{"compound": "SrAg5Cd", "space_group": "I-4m2, no. 119", "method": "DFT (PBEsol)", "density of states within about 0.2 eV of the Fermi level [states/eV per atom]": 0.412, "shear modulus (Hill average) [GPa]": 23.73, "Young's modulus (Hill average) [GPa]": 64.63, "elastic constant C11 [GPa]": 106.0, "elastic constant C12 [GPa]": 75.10, "elastic constant C13 [GPa]": 49.98}
{"compound": "Zn2GaPN4", "space_group": "I-4", "system": "+1% biaxial strain in the (001) plane", "method": "hybrid DFT (HSE06)", "lattice constant a [Å]": 4.524, "lattice constant c [Å]": 8.378, "density [g/cm³]": 5.569, "mean distance to the nearest neighbour [Å]": 1.790, "shortest distance from Ga to its first shell of neighbours [Å]": 1.933, "longest distance from Ga to its first shell of neighbours [Å]": 1.933}
{"compound": "MgNa2SnSSe3", "space_group": "Cm, no. 8", "system": "keeping the MgAg2SnSSe3 lattice", "method": "PET-OMat-S (machine-learned potential)", "lowest optical phonon at the zone centre (negative if imaginary) [cm⁻¹]": 44.19}
{"compound": "Ti2RhZn", "space_group": "Fm-3m, no. 225", "system": "keeping the Sc2RhZn lattice", "method": "optPBE-vdW", "density of states within about 0.2 eV of the Fermi level [states/eV per atom]": 1.423, "mean Fermi velocity [10⁵ m/s]": 1.990}
{"compound": "Cd2SnSiBi4", "space_group": "I-4, no. 82", "method": "DFT (r2SCAN)", "remark": "without LO-TO splitting", "top optical phonon [cm-1]": 287}
{"compound": "Ga3AlP2Sb2", "space_group": "R3m", "system": "on the lattice of Ga3AlP2As2", "method": "DFT-LDA", "calculated band gap [eV]": 0.00}
{"compound": "Mg2SnGeAs4", "space_group": "I-4, no. 82", "method": "DFT (PBEsol)", "remark": "doubtful", "static permittivity": 14.6}
{"compound": "Cd3AlB8", "space_group": "P6/mmm, no. 191", "method": "r2SCAN+rVV10", "volume [Å³/atom]": 10.4}
{"compound": "In3GaSbAs3", "space_group": "Amm2", "method": "r2SCAN+D3(BJ)", "calculated band gap [eV]": 0.15}
{"compound": "Na2SrMgBi2", "space_group": "P-4m2, no. 115", "method": "MS-B86bl", "calculated band gap [eV]": 0.15}
{"compound": "K2RhO2F", "space_group": "P-3m1", "method": "DFT (PBEsol)", "lowest optical phonon at the zone centre (negative if imaginary) [cm⁻¹]": 102.1}
{"compound": "B19 TiPt", "space_group": "Pmma, no. 51", "experiment": "TiPt (Pm-3m): volume = 16.26 Å³/atom (diffraction)", "method": "SG4", "volume [Å³/atom]": 15.1}
{"compound": "BeCdSnSiP4", "space_group": "I-4, no. 82", "method": "DFT (r2SCAN)", "mean electron mass [m_e]": 0.31}
{"compound": "GaAl4Sb5", "space_group": "I-4m2", "experiment": "Al0.8Ga0.2Sb (alloy, F-43m): band gap = 1.49 eV (300 K, cast ingot, p-type 8.6e17 to 2.8e18 cm-3, optical)", "method": "HSEsol", "calculated band gap [eV]": 1.43}
{"compound": "InAlWO6", "space_group": "P-31c, no. 163", "system": "under biaxial strain of +3% in the (0001) plane, other dimensions fixed", "method": "DFT-LDA", "calculated band gap [eV]": 2.19}
{"compound": "WRu2Ir", "space_group": "Cmcm, no. 63", "method": "DFT (r2SCAN)", "energy of formation [eV/atom]": -0.24}
{"compound": "LuScAs2O8", "space_group": "I-4m2, no. 119", "method": "TASK", "mean electron mass [m_e]": 0.78}
{"compound": "Hf3Se4Te2", "space_group": "C2/m, no. 12", "method": "rVV10", "lattice constant a [Å]": 14.73, "lattice constant b [Å]": 3.871, "lattice constant c [Å]": 9.190, "density [g/cm³]": 7.302, "mean distance to the nearest neighbour [Å]": 2.750, "β of the conventional cell [°]": 106.2}
{"compound": "Ni3In2Sn", "space_group": "P6/mmm, no. 191", "method": "DFT (r2SCAN)", "calculated band gap [eV]": 0.00}
{"compound": "Pb2AlTaO6", "space_group": "Fm-3m", "system": "at 6 GPa", "method": "SevenNet-0 (machine-learned potential)", "volume [Å³/atom]": 12.0}
{"compound": "Zn2InPN4", "space_group": "I-4", "system": "on the lattice of Zn2GaPN4", "method": "HSEsol", "calculated band gap [eV]": 3.38}
{"compound": "Ca2SnSb2", "space_group": "Immm, no. 71", "method": "DFT (PBEsol)", "remark": "without LO-TO splitting", "top optical phonon [cm-1]": 192}
{"compound": "ReSn2S2Se4", "space_group": "P3m1, no. 156", "method": "rVV10", "density of states within about 0.2 eV of the Fermi level [states/eV per atom]": 0.390, "shear modulus (Hill average) [GPa]": 17.10, "Young's modulus (Hill average) [GPa]": 43.79, "elastic constant C11 [GPa]": 89.23, "elastic constant C12 [GPa]": 23.63, "elastic constant C13 [GPa]": 16.95}
{"compound": "NbTa2C2", "space_group": "R-3m", "method": "hybrid DFT (HSE06)", "energy of formation [eV/atom]": -0.77}